| Compound | Symmetry | measured | Method | Result |
|---|---|---|---|---|
| Mo2H | I41/amd | - | GGA-PBEsol | density 9.720 g/cm³; average distance from each atom to its closest neighbor 1.997 Å; length of lattice vector a 6.098 Å; cell length c 7.090 Å; mean first-shell distance at the Mo site 1.997 Å |
| Ti4NiPd | P4/mmm | - | r2SCAN meta-GGA | density 6.496 g/cm³; average distance from each atom to its closest neighbor 2.673 Å; length of lattice vector a 3.037 Å; cell length c 9.883 Å; mean Pd-site bond distance (CN = 12) 2.833 Å |
| FrCs3I4 | Cmmm, orthorhombic | - | r2SCAN meta-GGA | density 3.911 g/cm³; average distance from each atom to its closest neighbor 3.898 Å; length of lattice vector a 11.07 Å; lattice constant b 15.65 Å; cell length c 5.534 Å; mean I-site bond distance (CN = 6) 3.914 Å |
| ScAgS2 | P-421m | - | HSE06 hybrid DFT | density 4.648 g/cm³; average distance from each atom to its closest neighbor 2.552 Å; length of lattice vector a 6.364 Å; cell length c 3.827 Å; average distance from Sc to its 6 nearest neighbors 2.650 Å |
| PtRuCuAl3 | Pmm2 | - | r2SCAN meta-GGA | density 7.556 g/cm³; average distance from each atom to its closest neighbor 2.470 Å; length of lattice vector a 3.987 Å; lattice constant b 3.995 Å; cell length c 6.080 Å; mean Ru-site bond distance (CN = 10) 2.748 Å |
| Mg4ZnCdS6 | C2/m, monoclinic | - | GGA-PBEsol | density 3.684 g/cm³; average distance from each atom to its closest neighbor 2.578 Å; length of lattice vector a 19.05 Å; lattice constant b 3.678 Å; cell length c 6.378 Å; cell angle beta (conventional cell) 109.5 deg |
| ScNi4Pb | Cmmm | - | r2SCAN meta-GGA | density 9.126 g/cm³; average distance from each atom to its closest neighbor 2.487 Å; length of lattice vector a 4.873 Å; lattice constant b 8.867 Å; cell length c 4.101 Å; mean Pb-site bond distance (CN = 8) 2.615 Å |
| ScInN2 | P-3m1 | - | r2SCAN meta-GGA | density 6.460 g/cm³; average distance from each atom to its closest neighbor 2.285 Å; length of lattice vector a 3.249 Å; cell length c 15.84 Å; mean In-site bond distance (CN = 6) 2.317 Å |
| SrCaAuSb | F-43m | - | HSE06 hybrid DFT | density 6.453 g/cm³; average distance from each atom to its closest neighbor 3.341 Å; length of lattice vector a 7.717 Å; mean Sb-site bond distance (CN = 8) 3.341 Å |
| La4Se3OAt4 | Cm, monoclinic | - | r2SCAN+D3(BJ) | density 6.122 g/cm³; average distance from each atom to its closest neighbor 2.896 Å; length of lattice vector a 22.29 Å; lattice constant b 4.907 Å; cell length c 8.235 Å; cell angle beta (conventional cell) 96.83 deg |
| SnGeTe3 | R-3, rhombohedral | - | rVV10 | density 5.796 g/cm³; average distance from each atom to its closest neighbor 2.848 Å; length of lattice vector a 7.271 Å; mean Te-site bond distance (CN = 3) 2.963 Å |
| Zr2CuAl2 | P4/mbm, tetragonal | - | r2SCAN meta-GGA | density 5.513 g/cm³; average distance from each atom to its closest neighbor 2.608 Å; length of lattice vector a 6.435 Å; cell length c 4.363 Å; mean Cu-site bond distance (CN = 4) 2.479 Å |
| SrAuGe3 | I4mm | - | r2SCAN meta-GGA | density 7.705 g/cm³; average distance from each atom to its closest neighbor 2.743 Å; length of lattice vector a 4.604 Å; cell length c 10.22 Å; mean Au-site bond distance (CN = 5) 2.593 Å |
| Ni2CuSn | I4/mmm, tetragonal | - | r2SCAN meta-GGA | density 9.616 g/cm³; average distance from each atom to its closest neighbor 2.591 Å; length of lattice vector a 3.882 Å; mean Sn-site bond distance (CN = 12) 2.642 Å |
| Ca2OTe | P4/nmm, tetragonal | - | r2SCAN meta-GGA | density 4.052 g/cm³; average distance from each atom to its closest neighbor 2.502 Å; length of lattice vector a 4.505 Å; cell length c 9.034 Å; mean first-shell distance at the Ca site 2.334 Å |
| NaRhO2 | Fd-3m, cubic | - | r2SCAN meta-GGA | density 6.120 g/cm³; average distance from each atom to its closest neighbor 2.144 Å; length of lattice vector a 8.817 Å; mean Na-site bond distance (CN = 6) 2.350 Å |
| AlHBr | Immm, orthorhombic | - | GGA-PBEsol | density 2.796 g/cm³; average distance from each atom to its closest neighbor 2.086 Å; length of lattice vector a 3.921 Å; lattice constant b 4.630 Å; cell length c 14.12 Å; mean Al-site bond distance (CN = 9) 3.015 Å |
| Zr5Sn | Cmmm, orthorhombic | - | r2SCAN meta-GGA | density 6.997 g/cm³; average distance from each atom to its closest neighbor 3.094 Å; length of lattice vector a 4.395 Å; lattice constant b 14.25 Å; cell length c 4.357 Å; mean Sn-site bond distance (CN = 12) 3.190 Å |
| Sc4AsSbPBi | P2/m, monoclinic | - | r2SCAN meta-GGA | density 5.553 g/cm³; average distance from each atom to its closest neighbor 2.824 Å; length of lattice vector a 6.969 Å; lattice constant b 4.022 Å; cell length c 6.979 Å; cell angle beta (conventional cell) 109.5 deg |
| Cd4SSe3 | P-43m, cubic | - | r2SCAN meta-GGA | density 5.325 g/cm³; average distance from each atom to its closest neighbor 2.599 Å; length of lattice vector a 6.074 Å; mean Cd-site bond distance (CN = 4) 2.631 Å |
| Co4Ni2Al3In3 | I4/mmm | - | r2SCAN meta-GGA | density 8.040 g/cm³; average distance from each atom to its closest neighbor 2.574 Å; length of lattice vector a 4.254 Å; cell length c 17.77 Å; average distance from Al to its 8 nearest neighbors 2.592 Å; average distance from In to its 8 nearest neighbors 2.592 Å |
| PdB | I41/amd, tetragonal | - | r2SCAN meta-GGA | density 9.207 g/cm³; average distance from each atom to its closest neighbor 1.999 Å; length of lattice vector a 3.362 Å; cell length c 14.96 Å; mean Pd-site bond distance (CN = 7) 2.406 Å |
| Zn4Se2STe | I-42m | - | r2SCAN meta-GGA | density 5.176 g/cm³; average distance from each atom to its closest neighbor 2.413 Å; length of lattice vector a 5.711 Å; cell length c 11.39 Å; average distance from Se to its 4 nearest neighbors 2.468 Å; average distance from S to its 4 nearest neighbors 2.351 Å |
| SrCaSn4Se6 | C2/m | - | r2SCAN meta-GGA | density 5.286 g/cm³; average distance from each atom to its closest neighbor 2.928 Å; length of lattice vector a 7.470 Å; lattice constant b 12.89 Å; cell length c 7.423 Å; cell angle beta (conventional cell) 108.9 deg |
| SrMgIn3 | I-4m2, tetragonal | a = 4.689, c = 12.629 Å (single crystal, single-crystal X-ray diffraction) | r2SCAN meta-GGA | density 5.423 g/cm³; average distance from each atom to its closest neighbor 3.019 Å; length of lattice vector a 4.702 Å; cell length c 12.64 Å; mean first-shell distance at the In site 2.917 Å |
| Sr2PtPd | Fm-3m, cubic | - | r2SCAN meta-GGA | density 7.939 g/cm³; average distance from each atom to its closest neighbor 3.187 Å; length of lattice vector a 7.361 Å; mean Sr-site bond distance (CN = 8) 3.187 Å |
| CuPt | Pmma | CuPt (hongshiite, R-3m): density = 15.75 g/cm³ | r2SCAN meta-GGA | density 15.95 g/cm³; average distance from each atom to its closest neighbor 2.600 Å; length of lattice vector a 4.360 Å; lattice constant b 2.776 Å; cell length c 4.449 Å; mean Cu-site bond distance (CN = 12) 2.675 Å |
| Zn2SeTe | R3m, rhombohedral | - | r2SCAN+rVV10 | density 4.736 g/cm³; average distance from each atom to its closest neighbor 2.457 Å; length of lattice vector a 4.151 Å; cell length c 23.78 Å; mean Zn-site bond distance (CN = 3) 2.457 Å |
| ZrPt2In | Pmmm | - | r2SCAN meta-GGA | density 13.36 g/cm³; average distance from each atom to its closest neighbor 2.859 Å; length of lattice vector a 3.402 Å; lattice constant b 3.405 Å; cell length c 6.397 Å; mean Pt-site bond distance (CN = 12) 3.026 Å |
| Mg2Cd2TeS3 | Pm, monoclinic | - | r2SCAN meta-GGA | density 3.750 g/cm³; average distance from each atom to its closest neighbor 2.520 Å; length of lattice vector a 6.987 Å; lattice constant b 4.392 Å; cell length c 7.593 Å; cell angle beta (conventional cell) 109.1 deg |
| MgZn2Se2Te | P3m1, trigonal | - | r2SCAN meta-GGA | density 4.700 g/cm³; average distance from each atom to its closest neighbor 2.522 Å; length of lattice vector a 4.166 Å; cell length c 10.36 Å; mean Mg-site bond distance (CN = 4) 2.660 Å |
| K3In2Cl5 | I4/mmm, tetragonal | - | r2SCAN meta-GGA | density 2.746 g/cm³; average distance from each atom to its closest neighbor 3.154 Å; length of lattice vector a 4.476 Å; cell length c 31.64 Å; mean Cl-site bond distance (CN = 6) 3.165 Å |